Simulation summary

* NaNCO (space group R3m), under biaxial strain of +2% in the (0001) plane: GLLB-SC electron effective mass m* 0.68 m_e
* B2NP (space group I-42d), under biaxial strain of +1% in the (110) plane: vdW-DF-C09 electron effective mass m* 0.34 m_e
* zinc-blende tin carbide (space group F-43m): DFT (PBEsol) electron effective mass m* 0.08 m_e
* RbN3 (rubidium azide) (space group P4/mmm): SCAN electron effective mass m* 0.63 m_e
* MgO (magnesia) (space group Fm-3m): DFT (PBE) electron effective mass m* 0.34 m_e
* löllingite (iron diarsenide): DFT (PBEsol) (remark: doubtful: the gap is so narrow that the bands may be inverted) electron effective mass m* 1.43 m_e
* MgGeN2 (magnesium germanium nitride) (space group P3m1), under biaxial strain of +1.5% in the (0001) plane: DFT (r2SCAN) electron effective mass m* 0.13 m_e
* CaZn2As2 (space group P-3m1), under 4 GPa pressure: DFT (PBEsol) (remark: doubtful) electron effective mass m* 0.29 m_e
* beta-silicon carbide, uniaxially strained by -1% along [110]: GFN1-xTB (tight binding) electron effective mass m* 0.43 m_e [measured: unstrained SiC (zincblende, F-43m): electron mass = 0.31 m_e]
* BaCu2S2 (space group I4/mmm): DFT (PBE) electron effective mass m* 0.24 m_e
* alpha-germanium monotelluride, +2% biaxial strain in (0001), no Poisson relaxation: DFT (r2SCAN) electron effective mass m* 0.24 m_e
* antifluorite Li2Te (space group Fm-3m), +2.4% uniaxial strain along [111]: DFT (PBEsol) electron effective mass m* 0.35 m_e
* Sn3Si5 (space group P-43m): LAK (remark: doubtful) electron effective mass m* 0.20 m_e
* HfGeN2 (space group R3m): DFT (PBEsol) electron effective mass m* 0.54 m_e
* sphalerite zinc(II) selenide: DFT (PBEsol) electron effective mass m* 0.09 m_e [measured: electron mass = 0.14 m_e (zincblende, 300 K)]
* BaMg2Sb2 (space group P-3m1): LAK electron effective mass m* 0.36 m_e
* AlB2N2P (space group I-4m2): DFT (r2SCAN) electron effective mass m* 0.35 m_e
* Li8TeO3 (space group Pm-3m): DFT (PBEsol) electron effective mass m* 0.54 m_e
* InAl2P3 (space group I-4m2): SCAN electron effective mass m* 0.33 m_e
* Rb2PtSi2 (space group P-3m1): DFT (r2SCAN) (remark: doubtful: the gap is so narrow that the bands may be inverted) electron effective mass m* 0.19 m_e
* ordered Cd0.5Zn0.5S (space group P-4m2): DFT (PBEsol) electron effective mass m* 0.14 m_e
* ordered Al0.5Ga0.5N (space group R-3m), keeping the ScGaN2 lattice: DFT (LDA) electron effective mass m* 0.28 m_e
* wurtzite zinc(II) oxide (space group P63mc), under biaxial strain of +2.25% in the (0001) plane: DFT (PBE) electron effective mass m* 0.13 m_e [measured: unstrained ZnO (P63mc): electron mass = 0.3 m_e]
* w-BN (space group P63mc): DFT (LDA) electron effective mass m* 0.41 m_e
* ordered In0.5Sc0.5N (space group P-4m2), keeping the InGaN2 lattice: DFT (PBEsol) electron effective mass m* 0.30 m_e
* cubic BaCl2 (space group Fm-3m): DFT (PBE) electron effective mass m* 0.40 m_e
* CdCl2-type cadmium(II) bromide, +4.5% [11-20] uniaxial strain, lateral dimensions fixed: PBE+D3(BJ) electron effective mass m* 0.28 m_e
* wurtzite zinc sulphide: PBEsol+D3 electron effective mass m* 0.18 m_e [measured: electron mass = 0.28 m_e (experimental value quoted from Madelung's 1992 compilation)]
* greenockite (cadmium sulphide), under 6 GPa pressure: PW91 electron effective mass m* 0.14 m_e [measured: CdS (P63mc) at ambient pressure: electron mass = 0.2 m_e (300 K)]
* KO (potassium peroxide) (space group P63/mmc): revPBE+D3 (remark: doubtful: it relaxed to a cell whose proportions differ from the given one's by over 8%) electron effective mass m* 1.31 m_e
* rutile-type silicon dioxide, under 4 GPa pressure: TASK electron effective mass m* 0.47 m_e [measured: SiO2 (amorphous): electron mass = 0.5 m_e (film, tunnelling effective mass, thermally grown thin oxide, Fowler-Nordheim tunnelling)]
* ordered Ge0.5Si0.5C (space group P-4m2), uniaxially strained by +1% along [001]: revPBE+D3(BJ) electron effective mass m* 0.30 m_e